Calculated properties

| compound | space group | method | result | expt. |
|---|---|---|---|---|
| Na₃BaSr₂Sb₃ (sodium barium strontium antimonide) | Amm2, no. 38 | r2SCAN+rVV10 shifted to the HSE06 gap | refractive index at 589 nm for light polarized along a 3.55; refractive index n along [010] at λ = 589 nm 3.76; refractive index n in the crystallographic c direction at λ = 589 nm 3.73 | - |
| CrBrF₆ | P2₁, no. 4 | r2SCAN+rVV10 shifted to the HSE06 gap | refractive index at 589 nm in a direction 19° from the a axis 1.54; refractive index n along [010] at λ = 589 nm 1.68; index of refraction at 589 nm for light polarized 13° from the c-axis 1.72 | - |
| Cs3KTl2Br6 | C2/m | r2SCAN+rVV10 shifted to the HSE06 gap | index of refraction at 589 nm for light polarized perpendicular to the ab-plane 1.83; refractive index n along [010] at λ = 589 nm 1.84; refractive index at 589 nm for light polarized along a 1.84 | - |
| Ca₄Bi₂S (calcium bismuth sulfide) | I4/mmm, no. 139 | r2SCAN+rVV10 shifted to the HSE06 gap | ordinary index no at 589 nm (E ⊥ c) 3.77; refractive index n in the crystallographic c direction at λ = 589 nm 3.86 | - |
| C9H11N3O2S | P-1 | r2SCAN+rVV10 shifted to the HSE06 gap | refractive index at 589 nm in a direction 45° from the a axis 1.58; n (λ = 589 nm, E at 27° to b) 1.92; index of refraction at 589 nm for light polarized 42° from the c-axis 2.55 | - |
| C8H24As6BiN2RbS12 | R-3 | r2SCAN+rVV10 shifted to the HSE06 gap | ordinary index no at 589 nm (E ⊥ c) 2.61; refractive index n in the crystallographic c direction at λ = 589 nm 2.24 | - |
| CsIn5Br6 | C2/m | r2SCAN+rVV10 shifted to the HSE06 gap | refractive index n along [010] at λ = 589 nm 2.49; index of refraction at 589 nm for light polarized 21° from the c-axis 2.50; refractive index at 589 nm in a direction 36° from the a axis 2.51 | - |
| K₄Pb₃O₈ (potassium lead oxide) | R3̄m, no. 166 | r2SCAN shifted to the HSE06 gap | ordinary index no at 589 nm (E ⊥ c) 2.22; refractive index n in the crystallographic c direction at λ = 589 nm 2.04 | - |
| cotunnite-type magnesium dihydride | - | r2SCAN shifted to the HSE06 gap | refractive index at 589 nm for light polarized along a 2.26; refractive index n along [010] at λ = 589 nm 2.24; refractive index n in the crystallographic c direction at λ = 589 nm 2.26 | MgH2 (alpha, rutile type, P42/mnm): refractive index 1.95 (at 589.3 nm, in the basal plane, optical measurement), refractive index 1.96 (at 589.3 nm, along c, optical measurement) |
| C6H16F2N2O6SU | P-1 | r2SCAN+rVV10 shifted to the HSE06 gap | refractive index at 589 nm in a direction 38° from the a axis 1.60; n (λ = 589 nm, E at 23° to b) 1.61; index of refraction at 589 nm for light polarized 24° from the c-axis 1.67 | - |
| MnGe₆Se₈ | R3̄, no. 148 | r2SCAN+rVV10 shifted to the HSE06 gap | ordinary index no at 589 nm (E ⊥ c) 4.71; refractive index n in the crystallographic c direction at λ = 589 nm 3.29 | - |
| MgMn₄Cr₂O₁₂ (magnesium manganese chromium oxide) | C2, no. 5 | r2SCAN+U+rVV10 shifted to the HSE06 gap | index of refraction at 589 nm for light polarized perpendicular to the ab-plane 2.14; refractive index n along [010] at λ = 589 nm 2.61; refractive index at 589 nm for light polarized along a 2.62 | - |
| C₁₄H₁₁N₂O₁₁Tb | P1̄, no. 2 | r2SCAN+rVV10 shifted to the HSE06 gap | index of refraction at 589 nm for light polarized 23° from the c-axis 1.56; refractive index at 589 nm in a direction 22° from the a axis 1.93; n (λ = 589 nm, E at 30° to b) 2.03 | - |
| Na₅AuO₂(CO₃) | Pmm2, no. 25 | r2SCAN shifted to the HSE06 gap | refractive index at 589 nm for light polarized along a 1.62; refractive index n along [010] at λ = 589 nm 1.83; refractive index n in the crystallographic c direction at λ = 589 nm 1.69 | - |
| YbAcON | Pca2₁, no. 29 | r2SCAN shifted to the HSE06 gap | refractive index at 589 nm for light polarized along a 2.35; refractive index n along [010] at λ = 589 nm 2.09; refractive index n in the crystallographic c direction at λ = 589 nm 2.14 | - |
| Ag2W2O7 | C2/m | r2SCAN shifted to the HSE06 gap | refractive index at 589 nm for light polarized along a 2.05; refractive index n along [010] at λ = 589 nm 2.21; index of refraction at 589 nm for light polarized perpendicular to the ab-plane 2.27 | - |